{"compound": "AlNO4", "space_group": "P3221", "method": "SevenNet-l3i5 (machine-learned potential)", "elastic constant C44 [GPa]": 46.52}
{"compound": "TaMoO4", "space_group": "P-421m", "method": "PET-OMat-S (machine-learned potential)", "remark": "doubtful: it relaxed to a cell whose proportions differ from the given one's by over 8%", "elastic constant C44 [GPa]": 76.74, "Poisson's ratio (Hill average)": 0.315, "longitudinal speed of sound in a polycrystal [km/s]": 6.483, "transverse speed of sound in a polycrystal [km/s]": 3.369, "elastic Debye temperature [K]": 484.7}
{"compound": "ordered InP0.25As0.5Sb0.25", "space_group": "No. 121", "method": "DFT (PBE)", "elastic constant C44 [GPa]": 32.46, "Poisson's ratio (Hill average)": 0.279, "Vickers hardness (empirical estimate) [GPa]": 3.712, "longitudinal speed of sound in a polycrystal [km/s]": 3.938, "transverse speed of sound in a polycrystal [km/s]": 2.182, "elastic Debye temperature [K]": 231.3}
{"compound": "RuWN2", "space_group": "No. 166", "method": "PET-OMAD-S (machine-learned potential)", "elastic constant C44 [GPa]": 106.5, "Poisson's ratio (Hill average)": 0.388, "longitudinal speed of sound in a polycrystal [km/s]": 5.794, "transverse speed of sound in a polycrystal [km/s]": 2.475, "elastic Debye temperature [K]": 390.4}
{"compound": "SnSi5Ge6", "space_group": "P3m1", "method": "SevenNet-l3i5 (machine-learned potential)", "elastic constant C44 [GPa]": 24.54, "Poisson's ratio (Hill average)": 0.309, "Vickers hardness (empirical estimate) [GPa]": 4.504, "longitudinal speed of sound in a polycrystal [km/s]": 5.104, "transverse speed of sound in a polycrystal [km/s]": 2.683, "elastic Debye temperature [K]": 313.2}
{"compound": "molybdenum (Mo)", "method": "DFT-LDA", "elastic constant C44 [GPa]": 108.6, "Poisson's ratio (Hill average)": 0.307, "longitudinal speed of sound in a polycrystal [km/s]": 6.597, "transverse speed of sound in a polycrystal [km/s]": 3.480, "elastic Debye temperature [K]": 469.8, "experimental value": "C44 = 111 GPa (single crystal, 298 K), Poisson's ratio = 0.31 (293 K), longitudinal speed of sound = 6250 m/s (298 K), transverse speed of sound = 3350 m/s (298 K), Debye temperature = 380 K (approximate value)"}
{"compound": "Co2PdSi6", "space_group": "P-3m1", "method": "PET-OMat-S (machine-learned potential)", "elastic constant C44 [GPa]": 55.30}
{"compound": "Zr3Si3N8", "space_group": "No. 174", "method": "PET-OMat-S (machine-learned potential)", "elastic constant C44 [GPa]": 32.53, "Poisson's ratio (Hill average)": 0.370, "longitudinal speed of sound in a polycrystal [km/s]": 6.604, "transverse speed of sound in a polycrystal [km/s]": 2.999, "elastic Debye temperature [K]": 419.5}
{"compound": "Hg2ZnS2Se", "space_group": "P3m1", "system": "on the lattice of Cd2ZnS2Se", "method": "PET-OMAD-S (machine-learned potential)", "elastic constant C44 [GPa]": 16.68, "Poisson's ratio (Hill average)": 0.370, "longitudinal speed of sound in a polycrystal [km/s]": 3.483, "transverse speed of sound in a polycrystal [km/s]": 1.581, "elastic Debye temperature [K]": 184.2}
{"compound": "CuPt-ordered InP0.5As0.5", "space_group": "No. 160", "method": "DFT-LDA", "elastic constant C44 [GPa]": 26.79, "Poisson's ratio (Hill average)": 0.294, "Vickers hardness (empirical estimate) [GPa]": 4.612, "longitudinal speed of sound in a polycrystal [km/s]": 4.458, "transverse speed of sound in a polycrystal [km/s]": 2.408, "elastic Debye temperature [K]": 268.6}
{"compound": "BiSb3S6", "space_group": "No. 160", "method": "SevenNet-l3i5+D3(BJ) (machine-learned potential)", "elastic constant C44 [GPa]": 30.15, "Poisson's ratio (Hill average)": 0.302}
{"compound": "MnCo4Ni3", "space_group": "No. 115", "method": "MEAM (force field)", "elastic constant C44 [GPa]": 94.18}
{"compound": "InGaN2", "space_group": "P3m1", "method": "GFN1-xTB (tight binding)", "elastic constant C44 [GPa]": 31.31, "Poisson's ratio (Hill average)": 0.309, "Vickers hardness (empirical estimate) [GPa]": 5.688, "longitudinal speed of sound in a polycrystal [km/s]": 4.813, "transverse speed of sound in a polycrystal [km/s]": 2.529, "elastic Debye temperature [K]": 341.6}
{"compound": "B2 CoGa", "space_group": "Pm-3m", "method": "DFT (PBEsol)", "elastic constant C44 [GPa]": 123.3, "Poisson's ratio (Hill average)": 0.334, "longitudinal speed of sound in a polycrystal [km/s]": 5.695, "transverse speed of sound in a polycrystal [km/s]": 2.841, "elastic Debye temperature [K]": 421.0}
{"compound": "Fe2Co3Pt3", "space_group": "No. 115", "method": "EAM (force field)", "elastic constant C44 [GPa]": 88.69}
{"compound": "MnVP2", "space_group": "No. 164", "method": "PET-OMat-S (machine-learned potential)", "elastic constant C44 [GPa]": 202.2, "Poisson's ratio (Hill average)": 0.238, "longitudinal speed of sound in a polycrystal [km/s]": 7.022, "transverse speed of sound in a polycrystal [km/s]": 4.116, "elastic Debye temperature [K]": 581.2}
{"compound": "ordered Hg0.25Zn0.75S0.75Se0.25", "space_group": "No. 156", "method": "PET-OMat-S+D3(BJ) (machine-learned potential)", "elastic constant C44 [GPa]": 23.87}
{"compound": "CaPbS2", "space_group": "P4/mmm", "method": "PET-OMAD-S (machine-learned potential)", "elastic constant C44 [GPa]": 19.30, "Poisson's ratio (Hill average)": 0.266, "longitudinal speed of sound in a polycrystal [km/s]": 4.293, "transverse speed of sound in a polycrystal [km/s]": 2.424, "elastic Debye temperature [K]": 277.3}
{"compound": "Pd", "space_group": "Fm-3m", "method": "DFT (PBEsol)", "elastic constant C44 [GPa]": 75.96, "Poisson's ratio (Hill average)": 0.380, "longitudinal speed of sound in a polycrystal [km/s]": 4.751, "transverse speed of sound in a polycrystal [km/s]": 2.090, "elastic Debye temperature [K]": 287.7, "experimental value": "C44 = 72 GPa (single crystal), Poisson's ratio = 0.39 (296 K, annealed), longitudinal speed of sound = 4.68 km/s (polycrystal), transverse speed of sound = 1900 m/s, or 1.9 km/s (fcc), Debye temperature = 274 K (compiled low-temperature limit)"}
{"compound": "ZrAlN2", "space_group": "No. 164", "method": "PET-OMat-S (machine-learned potential)", "elastic constant C44 [GPa]": 110.3, "Poisson's ratio (Hill average)": 0.231, "longitudinal speed of sound in a polycrystal [km/s]": 8.561, "transverse speed of sound in a polycrystal [km/s]": 5.067, "elastic Debye temperature [K]": 758.9}
{"compound": "Au", "space_group": "Fm-3m", "method": "revPBE", "elastic constant C44 [GPa]": 24.29, "Poisson's ratio (Hill average)": 0.436, "longitudinal speed of sound in a polycrystal [km/s]": 2.905, "transverse speed of sound in a polycrystal [km/s]": 0.979, "elastic Debye temperature [K]": 125.8, "experimental value": "C44 = 42 GPa (fcc, 298 K), Poisson's ratio = 0.42 (fcc, as drawn), longitudinal speed of sound = 3240 m/s (293 K, hard drawn), transverse speed of sound = 1.2 km/s (polycrystal, 295 K), Debye temperature = 162 K (calorimetric, limit T to 0 K)"}
{"compound": "NbSiC2", "space_group": "P63mc", "method": "PET-OMat-S (machine-learned potential)", "elastic constant C44 [GPa]": 50.92}
{"compound": "Pd2RuNiGe2", "space_group": "P-6m2", "method": "MACE-MPA-0 (machine-learned potential)", "elastic constant C44 [GPa]": 21.07}
{"compound": "W2MoO9", "space_group": "P-3m1", "method": "PET-OMat-S (machine-learned potential)", "elastic constant C44 [GPa]": 193.2}
{"compound": "zirconium monophosphide (ZrP)", "space_group": "No. 225", "method": "DFT (PBE)", "elastic constant C44 [GPa]": 50.51, "Poisson's ratio (Hill average)": 0.258, "longitudinal speed of sound in a polycrystal [km/s]": 6.715, "transverse speed of sound in a polycrystal [km/s]": 3.833, "elastic Debye temperature [K]": 479.6}
{"compound": "MoZr2N3", "space_group": "No. 164", "method": "SevenNet-l3i5 (machine-learned potential)", "elastic constant C44 [GPa]": 103.6, "Poisson's ratio (Hill average)": 0.385, "longitudinal speed of sound in a polycrystal [km/s]": 6.971, "transverse speed of sound in a polycrystal [km/s]": 3.011, "elastic Debye temperature [K]": 447.3}
{"compound": "NbMoN2", "space_group": "No. 164", "method": "PET-OMAD-S (machine-learned potential)", "elastic constant C44 [GPa]": 254.6}
{"compound": "Cd2ZnF6", "space_group": "No. 164", "method": "SevenNet-l3i5 (machine-learned potential)", "elastic constant C44 [GPa]": 43.32, "Poisson's ratio (Hill average)": 0.406, "longitudinal speed of sound in a polycrystal [km/s]": 4.543, "transverse speed of sound in a polycrystal [km/s]": 1.807, "elastic Debye temperature [K]": 260.1}
{"compound": "LiCuS", "space_group": "No. 216", "method": "r2SCAN+D3(BJ)", "elastic constant C44 [GPa]": 53.97}
{"compound": "Cu2GaBS4", "space_group": "No. 82", "method": "MACE-MPA-0+D3(BJ) (machine-learned potential)", "elastic constant C44 [GPa]": 52.60, "Poisson's ratio (Hill average)": 0.322, "longitudinal speed of sound in a polycrystal [km/s]": 5.914, "transverse speed of sound in a polycrystal [km/s]": 3.028, "elastic Debye temperature [K]": 400.8}
{"compound": "PbSc2B2O7", "space_group": "No. 155", "method": "MACE-MPA-0 (machine-learned potential)", "elastic constant C44 [GPa]": 8.87, "Poisson's ratio (Hill average)": 0.390, "longitudinal speed of sound in a polycrystal [km/s]": 5.203, "transverse speed of sound in a polycrystal [km/s]": 2.214, "elastic Debye temperature [K]": 288.7}
{"compound": "Zr2Ni8AgGa", "space_group": "No. 160", "method": "SevenNet-l3i5 (machine-learned potential)", "elastic constant C44 [GPa]": 42.97}